cubic Cs2PoBr6 in No. 225; HSE06; theoretical band gap: 3.1 eV
rhombohedral Pb2Se3 in No. 167, +1% biaxial strain in the (0001) plane; rev-vdW-DF2; average volume per atom: 31 Å³ per atom
monoclinic Sr2CPNIBr in No. 6; r2SCAN; average volume per atom: 29 Å³ per atom
trigonal AgInTe2 in No. 156, +0.8% biaxial strain in the (0001) plane; MACE-MPA-0 (machine-learned potential); energy relative to the unstrained structure: 0.842 meV atom⁻¹; average in-plane stress (tensile positive): 0.474 GPa
monoclinic Pb7S5Se2 in No. 12; MACE-MPA-0 (machine-learned potential); average volume per atom: 28 Å³ per atom
triclinic MgBi4O8 in No. 2; MACE-MPA-0 (machine-learned potential); lowest optical phonon frequency at Γ (imaginary shown as negative): 46.46 1/cm
tetragonal Fe5GaSi2 in No. 139; PBEsol (remark: without LO-TO splitting); highest Γ-point phonon frequency: 380 1/cm
tetragonal Ti4FeAl5 in No. 123; PBEsol; average volume per atom: 15 Å³ per atom
monoclinic Ti2PdNiSi4 in No. 6; PBEsol; reflectance R at λ = 589 nm: 53.21 %; index of refraction n for 589 nm light: 3.696; optical extinction coefficient at a wavelength of 589 nm: 3.089; index of refraction n for 193 nm light: 1.513; optical extinction coefficient at a wavelength of 193 nm: 2.604
rhombohedral BeCd6Te7 in No. 146; r2SCAN (remark: without LO-TO splitting); highest Γ-point phonon frequency: 399 1/cm
tetragonal Ti5W4Ir in No. 123; r²SCAN-L; theoretical band gap: 0.0 eV
HfSn2Te6 in C2/m; r²SCAN+rVV10; theoretical band gap: 0.0 eV
hexagonal MoAu2 in No. 191; RPA@PBEsol (remark: doubtful: it includes the strain energy of another functional's geometry); formation energy: 0.3 eV atom⁻¹
Rh2Pt7 in Fmmm; PBEsol; electronic DOS in a window of about ±0.2 eV centered on the Fermi energy: 1.888 states/eV per atom
TiSnTaSe6 in P3m1; rVV10; lowest optical phonon frequency at Γ (imaginary shown as negative): 19.27 1/cm
tetragonal Cu3AlS4 in No. 121; PBEsol; average volume per atom: 18 Å³ per atom
trigonal MgCePd2P2 in No. 164; PET-OMat-S (machine-learned potential); elastic tensor component C44: 33.33 GPa; Poisson's ratio νH in the Hill approximation: 0.318; vL (polycrystal): 4.630 km s⁻¹; speed of sound (shear waves, polycrystal): 2.392 km s⁻¹; elastic-constant Debye temperature TD: 305.6 K
orthorhombic Sc2S3 in No. 70, -1.2% biaxial strain in the (001) plane; PBEsol (remark: doubtful); effective mass of electrons: 0.39 m0
KLiSn4I10 in I422; PBEsol; theoretical smallest valence-to-conduction band gap at the same k-point: 1.261 eV
wurtzite LiBr; LDA (remark: without LO-TO splitting); highest Γ-point phonon frequency: 359 1/cm; vs experimental value: LiBr (Fm-3m): highest zone-centre phonon = 171 cm⁻¹ (film, 295 K, far-infrared transmission minimum)
triclinic Os9O10 in No. 2; PBEsol; elastic-constant Debye temperature TD: 333.1 K
LuIn3 in Pm-3m; LDA; electronic DOS in a window of about ±0.4 eV centered on the Fermi energy: 0.418 states/eV per atom; G_VRH: 33.26 GPa; Young's modulus (Voigt–Reuss–Hill average): 86.18 GPa; elastic tensor component C11: 110.8 GPa; elastic tensor component C12: 49.98 GPa; elastic tensor component C44: 35.30 GPa
orthorhombic Ba2La2S5 in No. 46; BLYP; effective mass of electrons: 0.67 m0
hexagonal BaHSI in No. 186; MS-B86bl; effective mass of electrons: 0.87 m0